Calculated properties

When MgZn2-type PuOs2 (+0.75% shear, axes [1-100] and [11-20]) is calculated with DFT-PBEsol, the mean distance to the closest neighbouring atom is 2.746 Å, the minimum distance from Os to its nearest neighbors is 2.566 Å and the maximum first-shell bond length around osmium is 2.716 Å.
When InGa7Se7S [P3m1] (ε_biax = +3% in the (0001) plane) is calculated with MS2, the calculated energy gap is 0.7 eV.
When Hf3Se4Te2 [C2/m] (at 2 gigapascals) is calculated with DFT (LDA), the calculated energy gap is 0.0 eV.
We ran TPSS on NaLi2Rh3Te6 [R-3] (remark: doubtful: the gap is so narrow that the bands may be crossed or inverted) and found that its calculated minimum direct band gap is 0.449 eV.
When HfZrB4 [P6/mmm] (ε_biax = -2% in the (10-10) plane) is calculated with OFR2, the DOS within ~0.2 eV of EF is 0.101 states/eV per atom, the elastic strain energy is 16.42 meV atom⁻¹ and the average in-plane stress (tensile positive) is -13.25 GPa.
We ran DFT (r2SCAN) on Rb2VBr2I4 [I4/mmm] (remark: doubtful) and found that its average electron effective mass is 2.82 m₀.
When Rb2VBr5 [I4mm] is calculated with PET-OMat-S (machine-learned potential), the lowest optical-branch frequency at the BZ center (negative for an imaginary mode) is -40.91 cm^-1.
We ran PBEsol+DMFT on YFe2Ge2 [I4/mmm] (+2.25% biaxial strain in the (001) plane) and found that its largest lasting magnetic moment of any d shell in the paramagnetic regime is 0.485 μB, its largest instantaneous d-shell magnetic moment is 1.797 μB and its effective mass enhancement is 1.545.
When CoFe [C2/m] is calculated with DFT-PBEsol, the ΔHf is 0.1 eV per atom.
We ran rVV10 on TiTa2NbS8 [P2/m] (+5.4% shear, axes [100] and [001]) and found that its DOS within ~0.4 eV of EF is 0.515 states/eV per atom, its elastic strain energy is 2.961 meV atom⁻¹ and its shear stress σs is 0.895 GPa.
We ran HSE06+D3(BJ) on C7H4NiO2S7 [C2/c] (at 4 gigapascals) (remark: without LO-TO splitting) and found that its highest phonon wavenumber at q = 0 (without LO–TO splitting) is 3189 cm^-1.
When C14H10N2 [P21/c] (at 2 GPa) is calculated with HSE06+D3(BJ), the atomic volume is 8 Å3/atom. Experimentally, C14H10N2 (P21/c) at ambient pressure has a volume of 9.51 Å³/atom (296 K, diffraction).
We ran MACE-MPA-0 (machine-learned potential) on Sn4C2AsSe [P-6m2] and found that its atomic volume is 18 Å3/atom.
We ran DFT (r2SCAN) on Sr4In3Al [Pmm2] and found that its atomic volume is 35 Å3/atom.
We ran PBEsol+D3(BJ) on CdHg3S4 [R3m] and found that its ΔHf is -0.4 eV per atom.
When Ga2Al2BAs5 [R3m] (-2.4% uniaxial strain along [0001]) is calculated with hybrid DFT (HSE06), the unit-cell edge length a is 3.914 Å, the c-axis lattice parameter is 46.84 Å, the D_calc is 4.639 g/cc, the mean distance to the closest neighbouring atom is 2.326 Å, the minimum distance from As to its nearest neighbors is 2.043 Å and the maximum first-shell bond length around arsenic is 2.427 Å.
We ran GFN1-xTB (tight binding) on rhombohedral graphite (carbon) (uniaxial strain ε = +0.75% along [11-20]) and found that its elastic strain energy is 1.582 meV atom⁻¹ and its uniaxial stress (+ tensile, − compressive) is 7.880 GPa.
We ran SevenNet-l3i5 (machine-learned potential) on MgRu2CoC [P4/mmm] and found that its incompressibility is 224 GPa.
When Zn2Ge3O8 [C2/m] is calculated with hybrid DFT (HSE06), the ΔHf is -1.7 eV per atom.
We ran DFT (r2SCAN) on Pt5Mn [P4/mmm] (remark: not the ground state) and found that its incompressibility is 234 GPa.
We ran r²SCAN-L on Cu3Al [P63/mmc] and found that its DOS within ~0.2 eV of EF is 0.317 states/eV per atom.
When BaAuP [P-6m2] is calculated with hybrid DFT (HSE06), the DOS within ~0.2 eV of EF is 0.045 states/eV per atom.
We ran HSE06+D3 on COTe [R3m] (at 2 GPa) (remark: without LO-TO splitting) and found that its highest phonon wavenumber at q = 0 (without LO–TO splitting) is 2018 cm^-1.
When PbSe [P63mc] is calculated with rev-vdW-DF2, the incompressibility is 23 GPa. Measurements on PbSe (phase not stated) find a bulk modulus of 54.1 GPa (298 K, adiabatic).
When magnesium titanate perovskite [Pnma] is calculated with DFT (r2SCAN), the atomic volume is 10 Å3/atom. When MgTiO3 (R-3) is measured, the volume is 10.26 Å³/atom (diffraction).
We ran SevenNet-l3i5+D3(BJ) (machine-learned potential) on C2H2Cl4 [P21/c] (at 2 gigapascals) and found that its atomic volume is 15 Å3/atom.
When AsAl3N2P2 [P3m1] is calculated with RPA@r²SCAN, the ΔHf is -0.5 eV per atom.
We ran DFT-PBEsol on Ta2Mo2CN3 [P3m1] ([0001] axis strained by +1%, remaining dimensions unchanged) and found that its calculated energy gap is 0.0 eV.
When HfTi2SnS8 [P3m1] (at 3 gigapascals) is calculated with r²SCAN+D3(BJ), the average electron effective mass is 0.97 m₀.
We ran PET-OMat-S (machine-learned potential) on SnGe12Pb3 [Pm] and found that its lowest optical-branch frequency at the BZ center (negative for an imaginary mode) is 25.12 cm^-1.
We ran DFT (r2SCAN) on CaLi4Sb2 [R-3m] and found that its hole effective mass (harmonic mean over directions) is 0.298 m₀.
When Nb2CoIrNi8 [P-4m2] ([100] axis strained by +1.6%, remaining dimensions unchanged) is calculated with DFT-PBEsol, the magnetic moment per atom is 0.2 μB/atom.